Calculated properties

Crystal  Symmetry  Case  Theory  Remark  Average volume per atom [Å³/atom]  experiment
Pd$_{3}$Hg  I4/mmm  -  DFT-LDA  -  15.4  -
In4GaAs5  Imm2  -  revPBE0  -  27.6  -
TaAu  Cmme  -  r2SCAN+SOC  -  17.5  -
Rh$_{2}$PdZn$_{3}$  P4/mmm  biaxially strained by +1% in the (100) plane  PET-OMat-S (machine-learned potential)  -  14.1  -
LaPdAs  I4$_{1}$md  -  DFT (PBEsol)  -  22.0  -
Ti3Pt2CoAl3  P-62m  -  MACE-MPA-0 (machine-learned potential)  -  15.3  -
NaTe  C2/m  -  PET-OMAD-S+D3(BJ) (machine-learned potential)  -  26.9  -
Zn4SSeTe2  I-42m  -  DFT-LDA  -  23.6  -
LaTi$_{2}$Ir$_{2}$  I4/mmm  -  TM  -  19.8  -
KLu2FeSe6  R-3  -  DFT (r2SCAN)  -  28.2  -
Ni2In-type CaF$_{2}$  P6$_{3}$/mmc  -  PET-MAD-S 1.6 (machine-learned potential)  -  12.0  CaF2 (Fm-3m): volume 13.50 Å³/atom (100 K, diffraction)
Ti$_{3}$Ag  Pm$\bar{3}$n  biaxially strained by -2% in the (001) plane  PET-OMat-S (machine-learned potential)  -  16.5  unstrained Ti3Ag (P4/mmm): volume 17.31 Å³/atom (diffraction)
ScPdCu4  F-43m  -  DFT (r2SCAN)  -  13.4  -
Ba-I  -  -  DFT-LDA  -  54.2  volume 63.44 Å³/atom (300 K, diffraction)
RuCuAl$_{6}$  Fm$\bar{3}$m  -  PET-OMAD-S (machine-learned potential)  -  14.2  -
ordered VSe$_{0.75}$S$_{1.25}$  Cm  -  HSE06+D3(BJ)  -  18.0  -
ordered Sc$_{0.25}$Ga$_{0.25}$Al$_{0.5}$N  Pm  biaxially strained by -1.5% in the (100) plane  DFT (PBEsol)  -  11.3  -
GaAlSe3  Cmc21  -  MACE-MPA-0+D3(BJ) (machine-learned potential)  -  22.9  -
SnPtO4  I41md  -  r2SCAN+rVV10  -  11.4  -
In$_{2}$B$_{5}$P$_{3}$As$_{4}$  R3m  -  hybrid DFT (HSE06)  doubtful: this method may have relaxed the cell to another structure than the given one  16.5  -
Zr$_{3}$Ir$_{2}$CuAl$_{3}$  P$\bar{6}$2m  -  DFT-LDA  -  16.4  -
Sc2InAlGa2N6  Pm  -  SOGGA  -  10.3  -
BaRuIrGe$_{2}$  I$\bar{4}$m2  -  DFT-LDA  -  19.8  -
ordered Mg$_{0.25}$Cd$_{0.5}$Zn$_{0.25}$Te  R3m  -  DFT (PBEsol)  -  32.4  -
ordered K$_{0.5}$Cs$_{0.5}$AlSi  P4mm  -  SevenNet-0 (machine-learned potential)  doubtful: it relaxed to a cell whose proportions differ from the given one's by over 8%  31.9  -
LiO$_{3}$  Imm2  -  SevenNet-0 (machine-learned potential)  doubtful: it relaxed to a cell whose proportions differ from the given one's by over 8%  10.7  volume 9.78 Å³/atom (diffraction)
BaBi$_{2}$O$_{4}$  R$\bar{3}$m  -  rVV10  -  20.9  -
ordered Cd$_{0.6}$Zn$_{0.4}$Se$_{0.2}$S$_{0.6}$Te$_{0.2}$  Cm  -  SevenNet-l3i5 (machine-learned potential)  -  26.0  -
CaRhN  P4/mmm  -  DFT (r2SCAN)  -  16.1  -
MgO2  Pa-3  -3% biaxial strain in the (001) plane  DFT (PBEsol)  -  9.0  -
LuScZnIn  I4/mmm  biaxially strained by +3% in the (110) plane  PET-MAD-S 1.6 (machine-learned potential)  -  22.2  -
arsenopyrite-type IrN$_{2}$  -  -  DFT (PBEsol)  -  9.0  -